crystal & space group & system & method & remark & result & measured \\
\hline
ordered Cd$_{0.6}$Mg$_{0.4}$S$_{0.8}$Se$_{0.2}$ & #44 & - & HSE06 & - & calculated lowest direct bandgap 1.766 eV & - \\
C$_{13}$H$_{16}$Ru & #19 & under 4 GPa pressure & HISS & - & calculated lowest direct bandgap 4.541 eV & - \\
SbPbF7 & P-1 & at 1 GPa & DD-RSH-CAM+SOC & - & calculated band-gap energy 7.71 eV & - \\
α-Ta & - & +1% (111) biaxial strain & r2SCAN & - & unit-cell edge length a 3.314 angstrom; ρ 16.51 g/cm³; average distance from each atom to its closest neighbor 2.830 angstrom; shortest Ta–neighbor distance in the first coordination shell 2.830 angstrom; maximum first-shell bond length around tantalum 2.884 angstrom; out-of-plane strain normal to (111) -1.113 % & unstrained Ta (Im-3m): density 16.66 g/cm³ (polycrystal, machined from rod, 99.78% Ta); unstrained Ta (bcc, Im-3m): a = 3.3 Å (bulk) \\
TaVCo$_2$ & #11 & under 4 GPa pressure & r2SCAN & - & average volume per atom 12.7 Å³ per atom & - \\
Ti$_4$CoRh & #123 & - & PBEsol & - & formation enthalpy -0.47 eV per atom & - \\
TaIr$_2$ & #63 & - & PET-OMat-S (machine-learned potential) & without LO-TO splitting & highest optical phonon frequency at Γ 189 cm⁻¹ & - \\
Ni3Pd2CuSn2 & Pm & on the lattice of Ni3Au2CuSn2 & OFR2 & - & calculated band-gap energy 0.00 eV & - \\
Sn2Si4C3Ge3 & Pmm2 & - & BEEF-vdW & doubtful: it includes the strain energy of another functional's geometry & formation enthalpy 0.38 eV per atom & - \\
Fe$_2$CrCSn & #123 & - & r2SCAN+SOC & - & D(E) averaged from about 0.2 eV below to about 0.2 eV above E$_F$ 0.676 states/eV per atom; largest local spin magnetic moment μ$_{spin}$ 2.493 μ_B; largest orbital moment magnitude on any atom 0.042 μ_B & - \\
Ag4HF3 & Pm-3m & - & r2SCAN & - & reciprocal of the direction-averaged inverse hole effective mass 0.641 m_0 & - \\
HfZrNi$_2$Au & #65 & +2% (001) biaxial strain & HSE06 & doubtful & D(E) averaged from about 0.2 eV below to about 0.2 eV above E$_F$ 0.338 states/eV per atom & - \\
Ge13C & I-4m2 & - & PET-OMat-S (machine-learned potential) & - & bulk modulus B 62 GPa & - \\
CsMg$_3$CdBi$_3$ & #25 & - & MACE-MPA-0 (machine-learned potential) & without LO-TO splitting & highest optical phonon frequency at Γ 211 cm⁻¹ & - \\
Cu$_6$Pb & #166 & - & BEEF-vdW & - & D(E) averaged from about 0.2 eV below to about 0.2 eV above E$_F$ 0.325 states/eV per atom & - \\
Fe$_6$GaCd & #123 & - & BEEF-vdW & - & formation enthalpy 0.09 eV per atom & - \\
Sb$_2$Te$_3$ & #109 & same cell size and shape as In$_2$Te$_3$ & r2SCAN & - & strong-absorption onset (α = 10 μm⁻¹) 0.765 eV; optical reflectance for 589 nm light 40.14 %; RI at 589 nm 3.190; optical constant k at λ = 589 nm 1.939; RI at 193 nm 1.051; optical constant k at λ = 193 nm 1.452 & unstrained Sb2Te3 (trigonal, R-3m): refractive index 9 \\
Ba6MgHg & I4/mmm & - & HSE03 & - & bulk modulus B 11 GPa & - \\
LuTaS$_4$ & #10 & same cell size and shape as ScTaS$_4$ & HSE06+D3(BJ) & - & calculated lowest direct bandgap 0.452 eV; modulus of rigidity (Hill average) 39.77 GPa; Young's modulus E in the Hill approximation 96.95 GPa; Poisson's ratio (Voigt–Reuss–Hill average) 0.219 & - \\
Co$_2$NiSiO$_4$ & #42 & - & HSE06 & - & average volume per atom 11.1 Å³ per atom & - \\
orthorhombic-I ZrO$_2$ & #61 & +0.8% (001) biaxial strain & r2SCAN & - & unit-cell edge length a 5.142 angstrom; unit cell dimension b 10.18 angstrom; cell length c 5.243 angstrom; ρ 5.964 g/cm³; average distance from each atom to its closest neighbor 2.096 angstrom; shortest O–neighbor distance in the first coordination shell 2.062 angstrom & ZrO2 (Pbca): a = 10.086, b = 5.261, c = 5.091 Å (powder, time-of-flight neutron diffraction, on the paper's own axes); unstrained ZrO2 (phase not stated): density 6.1 g/cm³ (ceramic, approximate value) \\
RbTl$_3$I$_4$ & #65 & - & WC & - & formation enthalpy -0.94 eV per atom & - \\
C$_6$H$_{18}$N$_8$O$_6$Te$_2$ & #2 & - & r2SCAN+D3(BJ) & - & bulk modulus B 17 GPa & - \\
Ir$_4$Rh$_5$Ni & #123 & - & r2SCAN & - & average volume per atom 13.7 Å³ per atom & - \\